Crystal	Symmetry	observed	Theory	Remark	Result
RbSrCaCl5 (rubidium strontium calcium chloride)	P21/c, #14	-	r2SCAN+rVV10	-	calculated electronic band gap 5.9 eV
LaYMn2O6	R3	-	DFT-r2SCAN	-	net magnetization 0.8 μB/atom
fluorite-type barium dibromide	-	BaBr2 (Pnma): cohesive energy 4.04 eV per atom (heats of formation); BaBr2 (orthorhombic, Pnma): density 4.781 g/cm³ (298 K)	r2SCAN+rVV10	-	theoretical density 4.39 g cm⁻³; energy relative to competing phases 23 meV per atom; cohesive energy E_c 4.26 eV atom⁻¹
Ba2EuTaO6 (barium europium tantalum oxide)	R-3, #148	-	the Hubbard-I limit (on PBEsol, with multiplets scaled to measurement)	-	E_CT (VB → 4f) 3.32 eV; Hubbard-I lanthanide valency 3
K2BiAuO4	C2/m	-	DFT-r2SCAN	-	bulk modulus B_0 52 GPa
Tl2Ca8O9 (thallium calcium oxide)	R-3m, #166	-	DFT-r2SCAN	-	ΔH_f -2.8 eV atom⁻¹
TaNSe	P213	-	DFT-r2SCAN	-	net magnetization 0.0 μB/atom
Cu9O10 (copper oxide)	P2/m, #10	-	DFT-r2SCAN	the magnetic order is undecided	largest atomic magnetic moment 0.58 μB; μ_0M 0.16 T; unsigned degree of spin polarisation at E_F 96 %